PBE run on tantalum selenide (Ta₂Se₅) (Cmmm, no. 65) finished: E_form = -0.38 eV atom⁻¹
PBE run on O3-NaO₂Sc, +3% biaxial strain in the (0001) plane finished: cell volume per atom = 12.5 Å³ per atom [lab value: unstrained NaO2Sc (R-3m): volume 11.77 Å³/atom (diffraction)]
PBE+D3(BJ) run on MoS₂Se₂Ti (P6̄m2, no. 187) finished: a-axis lattice constant = 3.274 Å, lattice parameter c = 12.30 Å, density = 5.322 g/cm³, nearest-neighbor distance averaged over all atoms = 2.475 Å
HSE06@PBE run on barium bismuth tantalum oxide (Ba₂BiTaO₆) (Fm3̄m, no. 225), on the lattice of Pb2BiTaO6 finished: theoretical band gap Eg = 3.63 eV [lab value: Ba2BiTaO6 (R-3): band gap 3.2 eV (film, 40 nm, optical absorption)]
PET-OMat-S (machine-learned potential) run on RuSi2 (Fm-3m) finished: cell volume per atom = 15.3 Å³ per atom
WC run on zircon-type O₄SiZr, +1.5% uniaxial strain along [001], other dimensions held (remark: doubtful: the differences between the cells may be largely numerical noise or rounding) finished: reciprocal of the direction-averaged inverse hole effective mass = 2.148 m0
revPBE+D3(BJ) run on Cd₄Mg₂Se₃Te₃ (P3m1, no. 156), -0.8% uniaxial strain along [11-20] finished: theoretical minimum direct energy gap = 0.583 eV
HSE06 run on Pb2Sn2S2TeSe (Pmm2) (remark: doubtful: the step to a band edge, which was taken from another method's bands, may not hold here) finished: theoretical band gap Eg = 0.41 eV
PBE run on lead hafnium titanium oxide (Pb₂HfTiO₆) (R3m, no. 160) finished: E_form = -2.38 eV atom⁻¹
LDA run on intermetallic TaRuCo₂ (P4/mmm, no. 123) (remark: doubtful: it includes the strain energy of another functional's geometry) finished: E_form = -0.24 eV atom⁻¹
LDA run on niobium tungsten selenide (NbWSe₄) (P6̄m2, no. 187), +3.6% biaxial strain in the (0001) plane, other dimensions held finished: density of electronic states g(E) within roughly 0.2 eV on either side of the Fermi level = 0.495 states/eV per atom
PBE run on scandium indium nitride (ScInN₂) (P3̄m1, no. 164), +2.4% uniaxial strain along [0001] finished: cell volume per atom = 12.5 Å³ per atom
LDA run on lead tin magnesium sulfide (Pb₂SnMg₂S₅) (R3m, no. 160) finished: E_form = -1.00 eV atom⁻¹
vdW-DF-cx run on intermetallic NbTaAl₁₀ (P312, no. 149) finished: theoretical band gap Eg = 0.00 eV
HSE06@PBE run on Li2Be2GeS (P4mm) finished: theoretical band gap Eg = 1.01 eV
PBEsol run on InAl3P4 (Pm), at 0.5 GPa finished: cell volume per atom = 21.4 Å³ per atom
PBEsol run on Pb4SnS2Te3 (C2/m), +0.5% biaxial strain in the (001) plane finished: cell volume per atom = 30.1 Å³ per atom
LDA run on C₃Si₅ (Cm, no. 8) finished: density of electronic states g(E) within roughly 0.2 eV on either side of the Fermi level = 0.108 states/eV per atom
PBEsol run on scandium indium aluminum nitride (ScInAl₂N₄) (I4̄, no. 82), -3% biaxial strain in the (001) plane finished: out-of-plane strain normal to (001) = 3.959 %
LDA run on scandium indium gallium oxide (ScInGa₂O₆) (P3̄m1, no. 164), +1.5% shear strain between [0001] and [1-100] finished: electron band mass = 0.28 m0
Stillinger-Weber (force field) run on cubic SZn, -0.5% uniaxial strain along [110] finished: cell volume per atom = 19.7 Å³ per atom [lab value: unstrained SZn (F-43m): volume 20.51 Å³/atom (diffraction)]
PBEsol run on nickel zinc oxide (NiZnO₂) (P4̄m2, no. 115) (remark: not the ground state) finished: density = 5.763 g/cm³, nearest-neighbor distance averaged over all atoms = 1.930 Å, a-axis lattice constant = 3.296 Å, lattice parameter c = 4.139 Å, average Ni-site bond length (4 nearest neighbors) = 1.914 Å
PBE+D3(BJ) run on lithium gold fluoride (Li₂AuF₅) (Cmcm, no. 63) finished: E_form = -1.95 eV atom⁻¹
rev-vdW-DF2 run on AsIS (Pnma, no. 62), +2% biaxial strain in the (001) plane, other dimensions held finished: strain-induced change in total energy = 3.509 meV per atom, mean in-plane stress σ∥ (positive = tensile) = 1.043 GPa
PET-OMAD-S+D3(BJ) (machine-learned potential) run on O₅SbTa (I4mm, no. 107) finished: lowest q = 0 optical phonon frequency ν_opt (minus sign if imaginary) = -146.3 cm-1
PBE run on Ni3Cu3Sn2 (Pm) finished: cell volume per atom = 13.7 Å³ per atom
GFN1-xTB (tight binding) run on MoNbS₂Se₂ (P3m1, no. 156), -0.8% biaxial strain in the (0001) plane finished: density of electronic states g(E) within roughly 0.2 eV on either side of the Fermi level = 0.766 states/eV per atom, strain-induced change in total energy = 0.951 meV per atom, mean in-plane stress σ∥ (positive = tensile) = -1.201 GPa
PBE+D3(BJ)-ATM run on AsFMgZn (P3m1, no. 156), at 2 GPa finished: theoretical minimum direct energy gap = 0.965 eV
PBE+U run on sodium chromium thallium oxide (Na₄Cr₆TlO₁₂) (P1̄, no. 2) finished: magnetization M = 0.74 μ_B/atom
PBEsol+D3(BJ) run on potassium tin arsenide (K₂SnAs₂) (Ibam, no. 72) (remark: doubtful: it includes the strain energy of another functional's geometry) finished: E_form = -0.38 eV atom⁻¹
r2SCAN run on C₅NbSi₄ (P3m1, no. 156) finished: density of electronic states g(E) within roughly 0.2 eV on either side of the Fermi level = 0.310 states/eV per atom
PET-OMAD-S (machine-learned potential) run on AlAs₃In₄Sb₂ (R3m, no. 160) finished: cell volume per atom = 29.6 Å³ per atom